Crystal; Space group; System; Method; Remark; Result; measured
KHg2Cl5; P21/m; -; r2SCAN+rVV10; without LO-TO splitting; highest zone-center phonon 343 cm⁻¹; -
Be2Sn2AsP3; C2; -; r2SCAN+rVV10; -; magnetic moment 0.00 μB per atom; -
Ba7In3O2; Cmmm; -; r2SCAN; the magnetic order is undecided; "largest atomic moment 0.17 μB; magnetisation 0.02 T; size of the spin polarisation at Fermi level 35 %"; -
Nb4Ni4Si7; I4/mmm; -; r2SCAN; -; "width of the hyperbolic range of photon energy 0.00 eV; chroma C* 9; lightness L* 76; redness a* 0.00; yellowness b* 9; least plasma energy over polarisations 2.24 eV"; -
Hf6CN5; C2/m; -; isotropic Eliashberg theory in r2SCAN; -; superconducting temperature by isotropic Eliashberg theory 3.8 K; -
AgCdGaTe3; Cc; temperature: 300, bands: hse06, carriers: electrons, doping: 19; r2SCAN's bands fitted to HSE06's (with spin-orbit coupling); -; band gap of the bands used, in HSE06 with spin-orbit coupling 0.92 eV; -
TaSb3O8; P-1; -; r2SCAN; -; bulk modulus 86 GPa; -
Zr4AlC3; P63/mmc; -; r2SCAN; -; "ratio of the second-greatest to the greatest of the three principal plasma energies 1; share of sunlight that a flat surface absorbs 50 %; transmittance of daylight through a film 200 nm thick 0.00 %; plasmonic quality −ε1/ε2 at 555 nm 0.00; reflectance at 555 nm 46 %; contrast of the reflectance between polarisations at 555 nm 1 points"; -
Sc2SbS; R-3m; -; the bands' velocities (r2SCAN, with PBEsol's spin-orbit correction); -; plasma energy in r2SCAN, with any correction for spin-orbit coupling 3.85 eV; -
LiEr4Ge4; Pnma; -; r2SCAN; -; bulk modulus 78 GPa; -
Ni3In7; Im-3m; -; Boltzmann equation in r2SCAN; "without scattering by electrons; metallic, and in good metals electrons carry most of the heat; the lattice part leaves out scattering by electrons, so may be too high"; "ratio of the best direction's lattice thermal conductivity to the worst's at 300 K by the Boltzmann equation in r2SCAN 1.00; lattice thermal conductivity in its worst direction at 300 K by the Boltzmann equation in r2SCAN 1.75 W/(m K); mean lattice thermal conductivity in r2SCAN at 300 K 1.75 W/(m K)"; -
Zn2Si2AsP3; C2; -; r2SCAN; -; volume 19.5 Å³ per atom; -
Y3InO6; Ia-3; -; r2SCAN; -; theoretical band gap 2.99 eV; Y1.5In0.5O3 (alloy, Ia-3): band gap = 4.7 eV (film, UV-vis transmission)
Rb3AuSn4; Pmmn; (1 1 0) facet; r2SCAN+rVV10; -; ionization energy 2.44 eV; -
bismuth niobate; Pbcn; (1 1 1) facet; r2SCAN+rVV10; -; surface energy 0.70 J/m²; -
Li3Sc5O8; P-4m2; spin-orbit: if heavy; isotropic Eliashberg theory in r2SCAN; -; superconducting temperature by isotropic Eliashberg theory in r2SCAN, with any correction for spin-orbit coupling 0.4 K; -
YAlSe3; Pm; -; r2SCAN; -; theoretical least direct gap 2.15 eV; -
gallium niobate; C2/m; temperature: 300, mass of: Ga, mass: 27.0; Boltzmann equation in r2SCAN, with Ga's mass set to 27; -; "mean lattice thermal conductivity at 300 K by the Boltzmann equation in r2SCAN, with one element's mass changed 10.29 W/(m K); lattice thermal conductivity in its best direction at 300 K by the Boltzmann equation in r2SCAN, with one element's mass changed 12.88 W/(m K); lattice thermal conductivity in its worst direction at 300 K by the Boltzmann equation in r2SCAN, with one element's mass changed 8.13 W/(m K); ratio of the best direction's lattice thermal conductivity to the worst's at 300 K by the Boltzmann equation in r2SCAN, with one element's mass changed 1.58; mean lattice thermal conductivity with one isotope of each element at 300 K by the Boltzmann equation in r2SCAN, with one element's mass changed 10.29 W/(m K); mean width of the phonons, as a share of their frequency, at 300 K by the Boltzmann equation in r2SCAN, with one element's mass changed 2.42 %"; -
LaAgO2; R-3m; -; r2SCAN; -; magnetic moment 0.00 μB per atom; -
CuInVO5; P21/c; -; r2SCAN+U; -; "free path beyond which half of the heat is carried at 300 K by the Boltzmann equation in r2SCAN+U 50.0 nm; share of the heat-carrying phonons' scattering that is by four-phonon collisions at 300 K by the Boltzmann equation in r2SCAN+U 7.5 %"; -
YCrB4; Pbam; -; r2SCAN; without scattering by electrons or spins; "lattice thermal conductivity along a at 300 K by the Boltzmann equation in r2SCAN 49.25 W/(m K); lattice thermal conductivity along b at 300 K by the Boltzmann equation in r2SCAN 46.53 W/(m K); lattice thermal conductivity along c at 300 K by the Boltzmann equation in r2SCAN 58.63 W/(m K); mean lattice thermal conductivity with one isotope of each element at 300 K by the Boltzmann equation in r2SCAN 53.23 W/(m K); lattice thermal conductivity in its best direction at 300 K by the Boltzmann equation in r2SCAN 58.63 W/(m K)"; -
Ru2SeS3; R-3; temperature: 600, bands: hse06, carriers: electrons, doping: 19; strained cells' stresses (r2SCAN+rVV10); -; longitudinal modulus, as AMSET was given it 341 GPa; -
Ba2Ag2Te3; C2/m; -; r2SCAN+rVV10; -; formation energy -1.22 eV per atom; -
Zr2Nb2C3; P4/mmm; -; r2SCAN; -; volume 13.7 Å³ per atom; -
WC-type HfS; P-6m2; -; r2SCAN+rVV10; -; "density 10.30 g/cm³; energy above competing phases -175 meV/atom; cohesive energy 6.62 eV/atom; states at Fermi level 0.06 per eV per atom"; -
W2Mn3Si; P63/mmc; -; r2SCAN; -; "width of the hyperbolic range of photon energy 0.00 eV; chroma C* 4; lightness L* 80.3; redness a* 1; yellowness b* 4; least plasma energy over polarisations 1.82 eV"; -
dihafnium nitride; Pnnm; (2 1 0) facet; r2SCAN; -; surface energy 2.40 J/m²; -
Sc3GaS6; R3; -; Slack's formula on r2SCAN's elastic constants; -; lattice thermal conductivity at 300 K by Slack's formula 3.1 W/(m K); -
Cd4TeS3; R3m; -; r2SCAN+rVV10; -; magnetic moment 0.00 μB per atom; -
Gd2Zr2O7; Fd-3m; -; HSE06 with independent particles; -; "Abbe number on HSE06's bands 42.5; electronic permittivity by independent particles on HSE06's bands 3.98; absorption coefficient at 193 nm on HSE06's bands 14.02 per μm"; -
SrZn7O8; P3m1; -; HSE06; -; "theoretical band gap with spin-orbit coupling 2.67 eV; density 5.43 g/cm³; energy above competing phases 57 meV/atom"; -
diphosphorus triselenide; P21/c; -; r2SCAN+rVV10; -; "lattice thermal conductivity along a at 300 K by the Boltzmann equation in r2SCAN 2.44 W/(m K); lattice thermal conductivity along b at 300 K by the Boltzmann equation in r2SCAN 0.79 W/(m K); lattice thermal conductivity along c at 300 K by the Boltzmann equation in r2SCAN 5.45 W/(m K); free path beyond which half of the heat is carried at 300 K by the Boltzmann equation in r2SCAN 20.1 nm; mean lattice thermal conductivity with one isotope of each element at 300 K by the Boltzmann equation in r2SCAN 3.00 W/(m K); share of the heat-carrying phonons' scattering that is by four-phonon collisions at 300 K by the Boltzmann equation in r2SCAN 9.4 %"; -